First-principles data

zircon-type LuVO4 [I41/amd], +1.5% uniaxial strain along [001]
functional: GGA-PBE
a-axis lattice constant: 7.061 Å
cell parameter along the c axis: 6.350 Å
density ρ: 6.082 g/cm^3
mean nearest-neighbour distance: 1.811 Å
shortest O–X distance (X in the first shell): 1.721 Å
d_max from O to its first coordination shell: 1.721 Å
measured: unstrained LuVO4 (zircon type, I41/amd): a = 7.024, c = 6.232 Å, density 6.23 g/cm³

HgZn3S4 [P3m1], -1.5% biaxial strain in the (0001) plane
functional: GGA-PBE
a-axis lattice constant: 3.869 Å
cell parameter along the c axis: 13.15 Å
density ρ: 5.114 g/cm^3
mean nearest-neighbour distance: 2.374 Å
shortest Hg–X distance (X in the first shell): 2.534 Å
d_max from Hg to its first coordination shell: 2.538 Å

Li6CSe [P-6m2], P = 3 GPa
functional: r²SCAN
a-axis lattice constant: 3.979 Å
cell parameter along the c axis: 7.143 Å
density ρ: 2.248 g/cm^3
mean nearest-neighbour distance: 2.142 Å
shortest C–X distance (X in the first shell): 2.039 Å
d_max from C to its first coordination shell: 2.039 Å

NiAg9Al2 [P-3m1], P = 2.5 GPa
functional: GGA-PBEsol
a-axis lattice constant: 4.453 Å
cell parameter along the c axis: 10.87 Å
density ρ: 9.634 g/cm^3
mean nearest-neighbour distance: 2.695 Å
Ag-site bond length averaged over the 8 nearest neighbours: 2.724 Å

SiO2 [Cc], ε_[010] = +1%, uniaxial
functional: GGA-PBE
a-axis lattice constant: 5.106 Å
unit cell dimension b: 8.887 Å
cell parameter along the c axis: 8.446 Å
density ρ: 2.083 g/cm^3
mean nearest-neighbour distance: 1.622 Å
shortest O–X distance (X in the first shell): 1.618 Å
measured: SiO2 (Cc): a = 18.54, b = 4.99, c = 23.83 Å (X-ray diffraction, on the paper's own axes); unstrained SiO2 (tridymite (monoclinic), Cc): density 2.27 g/cm³

Ge2SeTe [Cm], +0.75% uniaxial strain along [010]
functional: r²SCAN
a-axis lattice constant: 13.59 Å
unit cell dimension b: 4.090 Å
cell parameter along the c axis: 11.97 Å
density ρ: 5.602 g/cm^3
mean nearest-neighbour distance: 2.663 Å
shortest Te–X distance (X in the first shell): 2.782 Å

Ba2MnSnO6 [P-3m1], ε_[0001] = -0.5%, uniaxial
functional: GGA-PBE
a-axis lattice constant: 5.899 Å
cell parameter along the c axis: 5.247 Å
density ρ: 5.715 g/cm^3
mean nearest-neighbour distance: 2.136 Å
shortest Sn–X distance (X in the first shell): 2.102 Å
d_max from Sn to its first coordination shell: 2.102 Å

Ti2PBr [P-6m2], ε_biax = +2% in the (0001) plane
functional: GGA-PBE
a-axis lattice constant: 3.415 Å
cell parameter along the c axis: 6.969 Å
density ρ: 4.875 g/cm^3
mean nearest-neighbour distance: 2.558 Å
shortest P–X distance (X in the first shell): 2.479 Å
d_max from P to its first coordination shell: 2.479 Å

Y3LuO6 [R3], +1.2% biaxial strain in the (0001) plane
functional: GGA-PBE
a-axis lattice constant: 5.829 Å
cell parameter along the c axis: 14.92 Å
density ρ: 6.100 g/cm^3
mean nearest-neighbour distance: 2.237 Å
shortest Y–X distance (X in the first shell): 2.250 Å
d_max from Y to its first coordination shell: 2.374 Å

W2MoSi6 [C222], ε_biax = +0.75% in the (001) plane
functional: GGA-PBEsol
a-axis lattice constant: 4.610 Å
unit cell dimension b: 7.993 Å
cell parameter along the c axis: 6.562 Å
density ρ: 8.682 g/cm^3
mean nearest-neighbour distance: 2.552 Å
shortest Si–X distance (X in the first shell): 2.546 Å

rhombohedral InSe, ε_biax = -0.5% in the (0001) plane
functional: PBE+D3(BJ)
a-axis lattice constant: 4.018 Å
cell parameter along the c axis: 25.01 Å
density ρ: 5.521 g/cm^3
mean nearest-neighbour distance: 2.658 Å
shortest In–X distance (X in the first shell): 2.657 Å
d_max from In to its first coordination shell: 2.792 Å
measured: unstrained InSe (rhombohedral, R3m): a = 4 Å (X-ray diffraction), density 5.59 g/cm³

Sc4IrPtGa2 [R-3m]
functional: GGA-PBEsol
a-axis lattice constant: 4.621 Å
cell parameter along the c axis: 22.64 Å
density ρ: 8.407 g/cm^3
mean nearest-neighbour distance: 2.812 Å
shortest Sc–X distance (X in the first shell): 2.808 Å
d_max from Sc to its first coordination shell: 2.855 Å

VSnS4 [P-3m1], +1% uniaxial strain along [1-100]
functional: PBE+D3(BJ)
a-axis lattice constant: 3.501 Å
cell parameter along the c axis: 11.20 Å
density ρ: 4.188 g/cm^3
mean nearest-neighbour distance: 2.471 Å
shortest V–X distance (X in the first shell): 2.411 Å
d_max from V to its first coordination shell: 2.422 Å

Ge3Si3N8 [R-3m]
functional: GGA-PBEsol
a-axis lattice constant: 5.653 Å
cell parameter along the c axis: 13.84 Å
density ρ: 5.387 g/cm^3
mean nearest-neighbour distance: 1.837 Å
shortest N–X distance (X in the first shell): 1.777 Å
d_max from N to its first coordination shell: 1.985 Å

Ti4Al2CN [P-3m1]
functional: GGA-PBEsol
a-axis lattice constant: 3.005 Å
cell parameter along the c axis: 13.56 Å
density ρ: 4.251 g/cm^3
mean nearest-neighbour distance: 2.264 Å
shortest C–X distance (X in the first shell): 2.082 Å
d_max from C to its first coordination shell: 2.082 Å
measured: Ti2AlC0.5N0.5 (alloy, hexagonal, P63/mmc): density 4.2 g/cm³ (polycrystal, experimental density)

PtSi5C5Sn [P3m1], +1.6% uniaxial strain along [1-100]
functional: GGA-PBEsol
a-axis lattice constant: 3.198 Å
cell parameter along the c axis: 17.00 Å
density ρ: 5.731 g/cm^3
mean nearest-neighbour distance: 1.934 Å
shortest C–X distance (X in the first shell): 1.842 Å
d_max from C to its first coordination shell: 2.171 Å

ordered Co3Ga0.5Al0.5 [P4/mmm], P = 1.5 GPa
functional: GGA-PBEsol
a-axis lattice constant: 3.518 Å
cell parameter along the c axis: 7.059 Å
density ρ: 8.557 g/cm^3
mean nearest-neighbour distance: 2.488 Å
Co-site bond length averaged over the 12 nearest neighbours: 2.491 Å

RuAl3Cu2 [P4mm], P = 1.5 GPa
functional: GGA-PBE
a-axis lattice constant: 2.790 Å
cell parameter along the c axis: 10.87 Å
density ρ: 6.071 g/cm^3
mean nearest-neighbour distance: 2.594 Å
Ru-site bond length averaged over the 12 nearest neighbours: 2.660 Å

HfSiC2 [R3m], +2% biaxial strain in the (0001) plane
functional: GGA-PBEsol
a-axis lattice constant: 3.347 Å
cell parameter along the c axis: 16.50 Å
density ρ: 7.176 g/cm^3
mean nearest-neighbour distance: 1.975 Å
shortest Hf–X distance (X in the first shell): 2.108 Å
d_max from Hf to its first coordination shell: 2.196 Å

ordered Hf0.5Zr0.5O2 [Pmmn], ε_biax = -1.6% in the (001) plane
functional: GGA-PBE
a-axis lattice constant: 3.548 Å
unit cell dimension b: 3.548 Å
cell parameter along the c axis: 10.59 Å
density ρ: 8.316 g/cm^3
mean nearest-neighbour distance: 2.055 Å
shortest O–X distance (X in the first shell): 2.050 Å

SnGe3Te4 [Pm], +1% biaxial strain in the (001) plane
functional: rev-vdW-DF2
a-axis lattice constant: 4.623 Å
unit cell dimension b: 4.308 Å
cell parameter along the c axis: 11.87 Å
density ρ: 5.952 g/cm^3
mean nearest-neighbour distance: 2.815 Å
shortest Te–X distance (X in the first shell): 2.764 Å

HfTi2IrSi4 [Pm], ε_biax = +3% in the (001) plane
functional: GGA-PBEsol
a-axis lattice constant: 5.126 Å
unit cell dimension b: 3.893 Å
cell parameter along the c axis: 6.072 Å
density ρ: 7.935 g/cm^3
mean nearest-neighbour distance: 2.547 Å
shortest Ti–X distance (X in the first shell): 2.522 Å

Hf2ZrNiSi4 [Pm], -1% uniaxial strain along [010]
functional: r²SCAN
a-axis lattice constant: 5.114 Å
unit cell dimension b: 3.715 Å
cell parameter along the c axis: 6.952 Å
density ρ: 7.901 g/cm^3
mean nearest-neighbour distance: 2.470 Å
shortest Si–X distance (X in the first shell): 2.266 Å

Sr3Fe2O5 [Immm]
functional: PBE+U
a-axis lattice constant: 3.536 Å
unit cell dimension b: 4.014 Å
cell parameter along the c axis: 21.16 Å
measured: a = 3.517, b = 3.954, c = 20.917 Å (synchrotron powder X-ray diffraction, on the paper's own axes)

CuPt-ordered GaP0.5As0.5
functional: GGA-PBE
a-axis lattice constant: 3.980 Å
cell parameter along the c axis: 19.51 Å
density ρ: 4.568 g/cm^3
mean nearest-neighbour distance: 2.413 Å

W2Mo5 [C2/m], -0.5% uniaxial strain along [001]
functional: GGA-PBEsol
a-axis lattice constant: 9.435 Å
unit cell dimension b: 4.441 Å
cell parameter along the c axis: 5.178 Å
density ρ: 13.03 g/cm^3
mean nearest-neighbour distance: 2.705 Å
shortest Mo–X distance (X in the first shell): 2.704 Å

CuWO4 [P-1], -1% uniaxial strain along [010]
functional: GGA-PBE
a-axis lattice constant: 4.865 Å
unit cell dimension b: 4.890 Å
cell parameter along the c axis: 6.088 Å
density ρ: 7.279 g/cm^3
mean nearest-neighbour distance: 1.867 Å
shortest O–X distance (X in the first shell): 1.793 Å
measured: CuWO4 (P-1): a = 4.71, b = 5.845, c = 4.888 Å (on the paper's own axes); unstrained CuWO4 (P-1): density 7.5 g/cm³ (298 K)

VWSi4 [C2/m], +3% biaxial strain in the (001) plane
functional: GGA-PBE
a-axis lattice constant: 8.713 Å
unit cell dimension b: 3.291 Å
cell parameter along the c axis: 6.260 Å
density ρ: 6.950 g/cm^3
mean nearest-neighbour distance: 2.594 Å
shortest V–X distance (X in the first shell): 2.583 Å

Ba3ZrTi2O9 [P4mm]
functional: r²SCAN
a-axis lattice constant: 4.081 Å
cell parameter along the c axis: 12.19 Å
density ρ: 6.078 g/cm^3
mean nearest-neighbour distance: 2.160 Å

ordered SrHf0.5Ti0.5O3 [I4/m], ε_biax = -1.5% in the (001) plane
functional: GGA-PBEsol
a-axis lattice constant: 5.516 Å
cell parameter along the c axis: 8.121 Å
density ρ: 6.687 g/cm^3
mean nearest-neighbour distance: 2.083 Å
shortest Ti–X distance (X in the first shell): 1.934 Å
d_max from Ti to its first coordination shell: 1.990 Å

Dy2Ni3B6 [Cmmm]
functional: GGA-PBE
a-axis lattice constant: 7.713 Å
unit cell dimension b: 8.647 Å
cell parameter along the c axis: 3.472 Å

Ti2CuAl [Cmmm]
functional: r²SCAN
a-axis lattice constant: 5.399 Å
unit cell dimension b: 7.721 Å
cell parameter along the c axis: 2.894 Å
density ρ: 5.128 g/cm^3
mean nearest-neighbour distance: 2.700 Å
shortest Cu–X distance (X in the first shell): 2.700 Å